Computed values

La3CuSiSe7 (space group P6_3)
functional: r²SCAN+rVV10
volume: 25.3 Å³ per atom

ScHfFe3Al (space group P6_3mc)
functional: r²SCAN
volume: 15.0 Å³ per atom

Ho2SeS2 (space group C2/c)
functional: r²SCAN+rVV10
volume: 25.6 Å³ per atom

Rb2Sr2TiNb2O10 (space group Ccc2)
functional: r²SCAN
volume: 14.2 Å³ per atom

SrCuAu (space group P6_3/mmc)
functional: r²SCAN
volume: 23.7 Å³ per atom

LiCuO2 (space group R-3m)
functional: r²SCAN
volume: 8.6 Å³ per atom

NaBe6Sc4Si12O36 (space group P6/m)
functional: r²SCAN
volume: 12.3 Å³ per atom

barium zinc tungstate (space group P-3m1)
functional: r²SCAN+rVV10
volume: 13.6 Å³ per atom
measured: Ba2ZnWO6 (Fm-3m): volume 13.37 Å³/atom (diffraction)